First-principles data

- Be2Zn3CdSe4Te2 (P1, No. 1): HSE06 calculated energy band gap 2.4 eV
- MoCuNi2 (Pmm2, No. 25): MACE-MPA-0 (machine-learned potential) K0 189 GPa
- Pt3Mg2Cu (P-3m1, No. 164): MACE-MPA-0 (machine-learned potential) K0 141 GPa
- CsRbHgGeSe4 (I-4, No. 82): PBEsol volume 33 Å³/atom
- TiZr4 (I4/m, No. 87): r2SCAN density ρ 6.204 g/cm3, mean distance to the closest neighbouring atom 3.094 Å, a 7.081 Å, c-axis lattice parameter 4.407 Å, ⟨dNN⟩ (Ti site, 12-fold coordination) 3.133 Å
- BaIrGe3 (I4mm, No. 107): r2SCAN basal-plane ρe-ph at 300 K 32.27 μΩ cm, phonon-limited electrical resistivity ρc at 300 K 22.75 μΩ cm, electron-phonon interaction constant lambda 0.380, electron mean free path at 300 K 8.464 nm
- NaAuBaTe2 (P2/c, No. 13): PBEsol volume 35 Å³/atom
- Ga2SeI4 (I4/mmm, No. 139): LDA me* 0.28 mₑ
- In6PSb5 (C222, No. 21), at a pressure of 1.5 GPa: r2SCAN volume 32 Å³/atom
- rock-salt CsF (Fm-3m, No. 225), +0.75% isotropic strain within the (001) plane: r2SCAN me* 0.42 mₑ
- Ti4PtLi (P4/mmm, No. 123), -0.8% isotropic strain within the (110) plane: PBEsol DOS within ~0.2 eV of EF 0.552 states/eV per atom, total energy per atom referenced to zero strain 0.863 meV per atom, average in-plane stress (σxx + σyy)/2 (tensile > 0) -1.151 GPa
- Ba3InN3 (P63/m, No. 176): PET-OMat-S+D3(BJ) (machine-learned potential) volume 24 Å³/atom
- BaSr5SSe3Te2 (Cm), -1.6% uniaxial strain along [100]: SevenNet-0 (machine-learned potential) (remark: without LO-TO splitting) highest Γ-point phonon frequency 180 cm-1
- B1 InN, under uniaxial strain of +1% in the [111] direction: LDA (remark: without LO-TO splitting) highest Γ-point phonon frequency 284 cm-1 [experimental value: InN (F-43m): highest zone-centre phonon = 457 cm⁻¹ (film, Raman scattering)]
- KNa4Br5 (R-3m, No. 166): DD-r2SCANH+SOC calculated smallest direct gap 7.066 eV
- CsInSe2 (I-4m2, No. 119): SG4 hole eff. mass (directional harmonic avg.) 0.996 mₑ, modulus of rigidity (Hill average) 15.73 GPa, Hill-averaged Young's modulus 39.76 GPa, elastic modulus C11 61.86 GPa, elastic modulus C12 7.44 GPa